1. tetragonal GdSbO₄ [I4₁/a]: DFT-r2SCAN largest atomic spin magnetic moment 6.939 μ_B
2. C16H6Cl2N4 [P21/c], at 1 GPa: r²SCAN+D3(BJ) (remark: doubtful: the cell may not be fully relaxed) c-axis lattice parameter 8.845 Å
3. Lu3CuGeS7 [P63], at 2.5 GPa: DFT-r2SCAN calculated smallest direct gap 1.984 eV
4. hexagonal Hf₂ScN [P6₃/mmc], +3% biaxial strain in the (10-10) plane: DFT-r2SCAN c-axis lattice parameter 16.13 Å, density 9.396 g/cm3, ⟨dNN⟩ 2.476 Å, minimum first-shell distance around Hf 2.232 Å, longest Hf bond length in the first coordination shell 2.292 Å, strain along the (101̄0) plane normal -1.554 %
5. cubic Na₃TeF [Pm3̄m], +1.5% biaxial strain in the (001) plane: WC harmonic mean of the directional hole effective masses 0.777 m_0
6. NbWCN [P3m1]: PET-MAD-S 1.6 (machine-learned potential) volume 11 Å³ per atom
7. Mg2CoZn3 [R-3m], +3.6% shear strain between [11-20] and [1-100]: HISS (remark: doubtful: the cells may be in different spin or electronic states, so their differences needn't come from the stated change) mean density of states in a window of roughly ±0.2 eV centred on EF 0.407 states/eV per atom, strain energy Es 2.400 meV/atom, shear stress component 1.689 GPa
8. trigonal lithium hexafluorohafnate [P3̄1m]: DFT-r2SCAN density 5.205 g/cm3, ⟨dNN⟩ 2.006 Å, cell length a 4.943 Å, c-axis lattice parameter 4.620 Å, ⟨dNN⟩ (Hf site, 6-fold coordination) 2.011 Å [experimental value: a = 4.975, c = 4.645 Å (diffraction structure determination)]
9. C12H16Cl4N2O6Pt [P-1], at 4 GPa: HISS calculated band gap 3.0 eV
10. orthorhombic InGa₂Sc₃N₆ [Amm2], -2% biaxial strain in the (001) plane: DFT-HSE06 calculated band gap 1.5 eV
11. tetragonal Ti₂Nb₃Co₅ [P4/mmm], on the lattice of Ti2Nb3Ru5: DFT-r2SCAN bulk modulus B0 128 GPa
12. Ti2Ni2Zn3 [C2/m]: DFT-r2SCAN mean density of states in a window of roughly ±0.2 eV centred on EF 0.589 states/eV per atom
13. monoclinic GaAlP₂ [C2/m]: DFT-PBEsol bulk modulus B0 78 GPa
14. Au4Pb [I4/m]: DFT-r2SCAN calculated band gap 0.0 eV
15. monoclinic La₂AlLuO₆ [Pm], +2% uniaxial strain along [001], other dimensions held: HSE06@PBE calculated band gap 5.0 eV
16. tetragonal YCoRuGe₂ [I4̄m2]: MACE-MPA-0 (machine-learned potential) lowest Γ-point phonon frequency excluding acoustic modes (imaginary reported as negative) 74.74 1/cm
17. trigonal manganese disulphide [P3̄m1], +3.6% biaxial strain in the (0001) plane: DFT-HSE06 calculated band gap 0.0 eV [experimental value: unstrained MnS2 (Pa-3): band gap = 2.0 eV (approximate value quoted from Zhou et al.)]
18. tetragonal FeIr₄AgGa₂ [P4/mmm]: MACE-MPA-0 (machine-learned potential) (remark: doubtful: it relaxed to a cell whose proportions differ from the given one's by over 8%) lowest Γ-point phonon frequency excluding acoustic modes (imaginary reported as negative) 72.27 1/cm
19. trigonal CsKSF₆ [P312], on the lattice of CsKSeF6: DFT-r2SCAN calculated smallest direct gap 4.360 eV
20. B2 CoGa, +0.75% biaxial strain in the (111) plane: OFR2 volume 11 Å³ per atom [experimental value: unstrained CoGa (Pm-3m): volume = 11.92 Å³/atom (diffraction)]
21. Pt2SnGeSe2 [P21], -4.5% biaxial strain in the (001) plane: Hartree-Fock calculated smallest direct gap 6.369 eV
22. tetragonal Ir₃NiCu₂ [P4mm]: DFT (LDA) mean density of states in a window of roughly ±0.2 eV centred on EF 0.989 states/eV per atom
23. PbTiGe2O7 [C2]: DFT-PBEsol formation energy from the elements -2.0 eV/atom
24. rhombohedral CoNi₃GeSi₃ [R3], -3% biaxial strain in the (0001) plane: DFT-r2SCAN mean density of states in a window of roughly ±0.2 eV centred on EF 0.341 states/eV per atom, strain energy Es 21.82 meV/atom, average in-plane normal stress (+ tensile, − compressive) -10.64 GPa